Simulation summary

formula	space group	system	expt.	method	remark	result
Co₃Pd₂	I4/mmm	spins alternating (100) planes	-	DFT (LDA)	-	electronic DOS in a window of about ±0.4 eV centered on the Fermi energy 1.745 states/eV per atom; maximum site-projected spin moment 1.812 μ_B
CoPtAl2	P2/m	+0.75% shear strain between [100] and [010]	-	DFT-PBE	-	electronic DOS in a window of about ±0.4 eV centered on the Fermi energy 0.426 states/eV per atom
Pb3ZrNb2O9	P4/mmm	-1% biaxial strain in the (001) plane	-	LAK	-	electronic DOS in a window of about ±0.4 eV centered on the Fermi energy 0.285 states/eV per atom
BAl₃C₃	P6₃/mmc	-	-	PW91	-	electronic DOS in a window of about ±0.4 eV centered on the Fermi energy 0.057 states/eV per atom
In₃Al₃N₄As₂	P3m1	+0.75% biaxial strain in the (0001) plane	-	DFT-PBEsol	-	electronic DOS in a window of about ±0.4 eV centered on the Fermi energy 0.069 states/eV per atom; E(ε) − E(0) 1.024 meV per atom; average in-plane normal stress (+ tensile, − compressive) 1.359 GPa
FeYAsS	P4/nmm	spins ferromagnetic	-	SCAN	-	electronic DOS in a window of about ±0.4 eV centered on the Fermi energy 0.327 states/eV per atom; spin polarisation of the electronic states near the Fermi level -13.18 %; maximum site-projected spin moment 2.371 μ_B
MgMn₂Se₄	Fd3̄m	no spin	-	DFT-PBE	doubtful	electronic DOS in a window of about ±0.4 eV centered on the Fermi energy 1.597 states/eV per atom
TaNbN2	Pmm2	Pmm2 order with 50% unlike pairs	-	DFT-r2SCAN	-	electronic DOS in a window of about ±0.4 eV centered on the Fermi energy 0.061 states/eV per atom
Sn5Si7	Cm	+2% biaxial strain in the (001) plane	-	r2SCAN+SOC	-	electronic DOS in a window of about ±0.4 eV centered on the Fermi energy 0.057 states/eV per atom
pyrite-type PdSb₂	-	-	-	rSCAN	-	electronic DOS in a window of about ±0.4 eV centered on the Fermi energy 0.296 states/eV per atom
Si7C	C2/m	+1.5% biaxial strain in the (001) plane	-	DFT-PBEsol	-	electronic DOS in a window of about ±0.4 eV centered on the Fermi energy 0.102 states/eV per atom; E(ε) − E(0) 5.276 meV per atom; average in-plane normal stress (+ tensile, − compressive) 3.224 GPa
MoNbAl₄	P2	-	-	DFT (LDA)	-	electronic DOS in a window of about ±0.4 eV centered on the Fermi energy 0.772 states/eV per atom
RuCo₃	P6̄m2	at 20 GPa	-	LAK	-	electronic DOS in a window of about ±0.4 eV centered on the Fermi energy 0.741 states/eV per atom; maximum site-projected spin moment 1.813 μ_B
ReMoO₆	P2₁/m	+2.25% shear strain between [001] and [010]	-	DFT-PBE	-	electronic DOS in a window of about ±0.4 eV centered on the Fermi energy 0.175 states/eV per atom; E(ε) − E(0) 4.054 meV per atom; shear stress component 4.153 GPa
α-Bi	-	-	-	DFT (LDA)	doubtful	electronic DOS in a window of about ±0.4 eV centered on the Fermi energy 0.168 states/eV per atom
LiCuTi₄S₈	F4̄3m	+2% uniaxial strain along [111]	-	GFN1-xTB (tight binding)	-	electronic DOS in a window of about ±0.4 eV centered on the Fermi energy 0.925 states/eV per atom; E(ε) − E(0) 1.931 meV per atom; uniaxial stress (tension positive) 1.715 GPa
AgSe	C2/c	-	-	DFT-PBEsol	-	electronic DOS in a window of about ±0.4 eV centered on the Fermi energy 0.371 states/eV per atom
Ti₂TaNbSi₈	Cm	-	-	DFT-PBE	-	electronic DOS in a window of about ±0.4 eV centered on the Fermi energy 0.403 states/eV per atom
ScBN₂	P6̄2m	-	-	DFT (LDA)	-	electronic DOS in a window of about ±0.4 eV centered on the Fermi energy 0.231 states/eV per atom
TaB₂	P6₃/mmc	-	-	rev-vdW-DF2	-	electronic DOS in a window of about ±0.4 eV centered on the Fermi energy 0.095 states/eV per atom
La11Ni4In9	Cmmm	+2.25% shear strain between [001] and [010]	-	DFT-PBEsol	-	electronic DOS in a window of about ±0.4 eV centered on the Fermi energy 0.738 states/eV per atom; E(ε) − E(0) 1.592 meV per atom; shear stress component 0.865 GPa
ZrTi₂NbSi₈	Pm	-1% uniaxial strain along [100]	-	DFT-r2SCAN	-	electronic DOS in a window of about ±0.4 eV centered on the Fermi energy 0.321 states/eV per atom; E(ε) − E(0) 1.020 meV per atom; uniaxial stress (tension positive) -2.226 GPa
CdCrO₂	Cmmm	-	-	DFT-PBE	-	electronic DOS in a window of about ±0.4 eV centered on the Fermi energy 0.239 states/eV per atom; spin polarisation of the electronic states near the Fermi level -23.81 %
GeGa3SbS7	P3m1	-	-	DFT (LDA)	-	electronic DOS in a window of about ±0.4 eV centered on the Fermi energy 0.128 states/eV per atom
AgGa4	Ccce	-	-	DFT-r2SCAN	-	electronic DOS in a window of about ±0.4 eV centered on the Fermi energy 0.328 states/eV per atom
NaVO2	C2/m	+1% biaxial strain in the (001) plane, other dimensions held	unstrained NaVO2 (C2/m): ordered moment = 0.98 μB (powder, for V)	DFT-PBEsol	-	electronic DOS in a window of about ±0.4 eV centered on the Fermi energy 0.573 states/eV per atom; maximum site-projected spin moment 1.528 μ_B; E(ε) − E(0) 1.664 meV per atom; average in-plane normal stress (+ tensile, − compressive) 2.983 GPa
MnZn₄	Im3̄m	-	-	DFT-PBEsol	not the ground state; doubtful	electronic DOS in a window of about ±0.4 eV centered on the Fermi energy 0.753 states/eV per atom
magnetite (Fe₃O₄)	-	+2.4% biaxial strain in the (001) plane	-	DFT-PBE	not the ground state; doubtful	electronic DOS in a window of about ±0.4 eV centered on the Fermi energy 0.956 states/eV per atom; spin polarisation of the electronic states near the Fermi level -34.82 %
NbSi₅C₃Ge₃	P3m1	+2.4% biaxial strain in the (0001) plane	-	rSCAN	-	electronic DOS in a window of about ±0.4 eV centered on the Fermi energy 0.241 states/eV per atom
MnFePt6	I4/mmm	-	-	DFT-r2SCAN	-	electronic DOS in a window of about ±0.4 eV centered on the Fermi energy 0.735 states/eV per atom; maximum site-projected spin moment 4.059 μ_B
Fe₃CoPt₃Ni₅	Pmmm	-	-	DFT-r2SCAN	-	electronic DOS in a window of about ±0.4 eV centered on the Fermi energy 0.560 states/eV per atom; spin polarisation of the electronic states near the Fermi level -46.69 %; maximum site-projected spin moment 3.282 μ_B
AuMnSb	I4̄m2	-	AuMnSb (F-43m): ordered moment = 4.2 μB (for Mn)	AM05	-	electronic DOS in a window of about ±0.4 eV centered on the Fermi energy 0.264 states/eV per atom; maximum site-projected spin moment 4.222 μ_B